Computed values

Q: What does PBE0 give for CuB2O4 (space group I-42d)?
A: The spin moment per Cu atom is 0.77 μ_B.

Q: What does r2SCAN0 give for orthorhombic CuGeO3 (space group Pmma)?
A: The spin moment per Cu atom is 0.80 μ_B.

Q: What does MS2 give for Ba2CuTeO6 (space group C2/m)?
A: The spin moment per Cu atom is 0.67 μ_B.

Task: estimate the r2SCAN0 result for Ca2CuO3 (space group Immm).
Answer: spin moment per Cu atom 0.70 μ_B
In experiments on it, the ordered moment is 0.09 μB (quasi one-dimensional corner-sharing Cu-O chain structure, single crystal, for Cu, zero-field muon spin relaxation).

Task: estimate the DFT (LDA) result for paramelaconite (Cu4O3).
Answer: spin moment per Cu atom 0.19 μ_B
Experimentally, it has an ordered moment of 0.46 μB (for Cu, on Cu²⁺, the only magnetic site, by neutron diffraction, on a natural single crystal).

Task: estimate the RPBE result for CuV2S4 (space group Fd-3m).
Answer: spin moment per Cu atom 0.11 μ_B and spin moment per V atom 1.45 μ_B

Q: What does MS2 give for monoclinic CuO (space group C2/c)?
A: The spin moment per Cu atom is 0.63 μ_B.
Experimentally, it has an ordered moment of 0.65 μB (for Cu).

Task: estimate the vdW-DF2 result for CuAl2O4 (space group Fd-3m).
Answer: spin moment per Cu atom 0.60 μ_B